Experiment gives TlBr (Pm-3m) a zone-centre TO phonon of 43 cm⁻¹ (infrared reflectivity oscillator fit). At the LDA level, CsCl-type thallium bromide [No. 221] (remark: without LO-TO splitting) shows a highest optical phonon frequency at Γ of 47 1/cm.

Experimentally, Co2B (I4/mcm) has a saturation moment per atom of 0.5222 μB (single crystal, easy-axis spontaneous magnetization from Arrott-Belov plots). At the PBE+D3 level, Co2B [I4/mcm] shows a net magnetization of 0.6 μB/atom.

According to G₀W₀@PBE, vacancy-ordered double perovskite Rb2SnBr6 [Fm-3m] (on the r2SCAN+rVV10 structure) has a theoretical energy gap of 3.2 eV.

As measured, InF3 (R-3c) has a band gap of 8.2 eV. At the HSE06 level, indium fluoride (InF3) [No. 167] (r2SCAN-optimized structure) shows a theoretical energy gap of 6.5 eV.

At the HSE06+D3 level, Li2MoO4 [R-3] shows a theoretical direct band gap of 6.16 eV.

As measured, Li2PbGeS4 (I-42m) has a = 6.522, c = 7.76 Å. According to r²SCAN, Li2PbGeS4 [No. 121] has a lattice constant a of 6.523 Å and a unit cell dimension c of 7.871 Å.

At the BEEF-vdW level, Nb2CAs MAX phase [No. 194] shows an elastic stiffness coefficient c33 of 335 GPa, an elastic stiffness coefficient c44 of 163 GPa and an elastic stiffness coefficient c66 of 108 GPa.

Measurements on Bi2Mo3O12 (P21/c) find a volume of 14.13 Å³/atom (296 K, diffraction). At the RPBE level, dibismuth trimolybdenum dodecaoxide (Bi2Mo3O12) [No. 14] (remark: it relaxed far from the starting structure) shows a mean atomic volume of 19 A^3/atom.

According to r2SCAN+D3, LaNi12B6 [No. 36] has an E_f of -0.4 eV atom⁻¹.

At the HSEsol level, La5Ge3 [No. 193] shows an E_f of -0.8 eV atom⁻¹.

Measurements on CsSnI3 (Pnma) find a volume of 43.59 Å³/atom (300 K, diffraction). At the r2SCAN+rVV10 level, cesium tin iodide (CsSnI3) [No. 62] (remark: it relaxed far from the starting structure) shows a mean atomic volume of 46 A^3/atom.

In experiments on Au (Fm-3m), the longitudinal speed of sound is 3281 m/s (fcc, 293 K), the transverse speed of sound is 1.176 km/s (298 K, quasi-isotropic) and the Debye temperature is 162 K (fcc). At the BEEF-vdW level, Au [Fm-3m] shows a longitudinal wave velocity v_l of 2.80 km/s, a transverse sound velocity of 0.997 km/s and a Debye characteristic temperature of 126 K.

Experimentally, RbAg2SbS4 (P3221) has a = 6.63, c = 16.7 Å (diffraction). According to vdW-DF3-opt2, RbAg2SbS4 [No. 154] has a lattice constant a of 6.629 Å and a unit cell dimension c of 16.631 Å.

Experiment gives NbC (Fm-3m) a formation enthalpy of -139.8 kJ/mol (fcc, 298 K). According to HSEsol, rock-salt niobium carbide has an E_f of -0.7 eV atom⁻¹.

In experiments on Er (P63/mmc), the bulk modulus is 41 GPa. At the AM05 level, erbium (Er) [No. 194] shows a K_0 of 46 GPa.

At the r²SCAN level, alpha-Na2B4O7 [P-1] shows a lattice constant a of 6.506 Å, a lattice constant b of 8.610 Å, a unit cell dimension c of 10.428 Å, a unit-cell parameter α of 93.07 deg, a lattice angle β of 94.88 deg and an angle between the a and b axes of 90.52 deg.

When PbO2 (P42/mnm) is measured, a = 4.941, c = 3.374 Å (plattnerite). At the r2SCAN+rVV10 level, β-lead dioxide shows a lattice constant a of 4.958 Å and a unit cell dimension c of 3.406 Å.

According to HSE06, corrected for spin-orbit coupling, KTP-type thallium titanyl phosphate has a theoretical energy gap of 4.1 eV.

At the r2SCAN+D3 level, C15 Laves phase CeIr2 shows a net magnetization of 0.1 μB/atom.

According to B3LYP, h-terbium indate (r2SCAN-optimized structure) (remark: 4f levels left out) has a theoretical energy gap of 3.9 eV.

When Be4B (P4/nmm) is measured, the bulk modulus is 123 GPa (298 K, adiabatic). At the RPBE level, tetraberyllium boride (Be4B) [No. 129] shows a K_0 of 134 GPa.

In experiments on LiCl (Fm-3m), the C44 is 24.95 GPa (B1, single crystal, 298 K, adiabatic). At the revPBE+D3 level, rock-salt LiCl [Fm-3m] shows an elastic stiffness coefficient c33 of 75.3 GPa, an elastic stiffness coefficient c44 of 29.1 GPa and an elastic stiffness coefficient c66 of 29.1 GPa.

When NaCl (Fm-3m) is measured, the C44 is 12.8 GPa (halite, single crystal, 298 K) and the C66 is 12.8 GPa (single crystal). According to HSEsol, rock-salt sodium chloride [No. 225] has an elastic stiffness coefficient c33 of 56.8 GPa, an elastic stiffness coefficient c44 of 12.9 GPa and an elastic stiffness coefficient c66 of 12.9 GPa.

According to BLYP, Cd4P2I3 [No. 61] has a theoretical direct band gap of 1.09 eV.